Compound; Space group; System; experiment; Theory; Remark; Result
AgCuAs2S2; Pmn2_1; -1% (010) biaxial strain; -; SevenNet-0 (machine-learned potential); -; average volume per atom 21.7 Å3/atom
LaOs4Sb12; Im-3; under an applied pressure of 2 GPa; -; DFT (PBE); doubtful; density of states N(E) averaged over approximately EF ± 0.4 eV 0.320 states/eV per atom
Fe2PtNi; I4/mmm; -; -; DFT (PBE); -; formation enthalpy -0.17 eV atom⁻¹
Zn2SSe; P3m1; -; -; GLLB-SC; -; theoretical band gap 2.48 eV
zinc-blende GaAs; -; -; volume = 22.59 Å³/atom (diffraction); GFN1-xTB (tight binding); -; average volume per atom 24.1 Å3/atom
B2 RuGa; Pm-3m; -; -; DFT (r2SCAN); -; "c44 123.0 GPa; ν (Hill average) 0.304; longitudinal wave speed cL in a polycrystal 5.895 km s⁻¹; polycrystalline transverse sound velocity 3.130 km s⁻¹; θD^el 437.1 K"
BaGdSi4; Immm; +2% biaxial strain in the (010) plane; -; SevenNet-0 (machine-learned potential); -; average volume per atom 22.9 Å3/atom
Cd3GeS4; R3m; -; -; DFT (PBE); doubtful: it includes the strain energy of another functional's geometry; formation enthalpy -0.43 eV atom⁻¹